DFT results

* Zr3V2Ag (P4/mmm, No. 123): SevenNet-0 (machine-learned potential) volume per atom 19.1 Å^3/atom
* Ag7Cu3 (P4/mmm, No. 123): EAM (force field) volume per atom 15.5 Å^3/atom
* A15 Ta3Au: DFT-r2SCAN volume per atom 17.7 Å^3/atom; vs experiment: volume = 17.78 Å³/atom (diffraction)
* In3GaNAs3 (Cm): DFT-PBEsol volume per atom 23.2 Å^3/atom
* La4PTe3 (C2/m, No. 12): PET-MAD-S 1.6 (machine-learned potential) volume per atom 32.3 Å^3/atom
* Ba3Hf2ZrP6 (C2/m, No. 12): PET-OMat-S (machine-learned potential) volume per atom 24.9 Å^3/atom
* Zn2GaNO2 (Cmc21, No. 36): DFT-r2SCAN volume per atom 11.7 Å^3/atom
* LaPd2Ga (R-3m, No. 166): r2SCAN+SOC volume per atom 20.7 Å^3/atom
* Ca2YZn3 (P4/mmm, No. 123): DFT-r2SCAN volume per atom 23.7 Å^3/atom
* CoSiGe (F-43m, No. 216): DFT-r2SCAN volume per atom 13.5 Å^3/atom
* HfZr3Mo4Si4 (Pm, No. 6): SevenNet-l3i5 (machine-learned potential) volume per atom 16.9 Å^3/atom
* Li2AuSn2 (I41/amd, No. 141): PET-OMAD-S (machine-learned potential) volume per atom 20.3 Å^3/atom
* TiCu2Al (Fm-3m, No. 225): EAM (force field) volume per atom 14.5 Å^3/atom; vs experiment: volume = 13.66 Å³/atom (diffraction)
* NaHF2 (Pnnm, No. 58): DFT-PBEsol volume per atom 11.2 Å^3/atom; vs experiment: NaHF2 (R-3m): volume = 11.98 Å³/atom (diffraction)
* Mn3Ga (Pm-3m): DFT-PBEsol volume per atom 11.5 Å^3/atom
* Ga6NP4As (R3, No. 146): r2SCAN+D3(BJ)-ATM volume per atom 18.6 Å^3/atom
* VIr2Al8 (Immm, No. 71): DFT-PBEsol volume per atom 14.9 Å^3/atom
* TaNb3Ru12 (Im-3m, No. 229): DFT-r2SCAN volume per atom 14.5 Å^3/atom
* Hg2GePbP4 (I-4, No. 82): MACE-MPA-0 (machine-learned potential) volume per atom 25.5 Å^3/atom
* AuNi3In (C2/m, No. 12): DFT (LDA) volume per atom 13.3 Å^3/atom
* SrAlO3 (Pm-3m, No. 221): MACE-MPA-0 (machine-learned potential) volume per atom 11.5 Å^3/atom
* Nb3MoCo3 (P6mm, No. 183): DFT-PBEsol volume per atom 13.8 Å^3/atom
* Nb4Cr3 (P6/mmm): DFT-HSE06 volume per atom 15.2 Å^3/atom
* Yb3Co (Pnma, No. 62): PET-OMat-S (machine-learned potential) (remark: doubtful: it relaxed to a cell whose proportions differ from the given one's by over 8%) volume per atom 23.8 Å^3/atom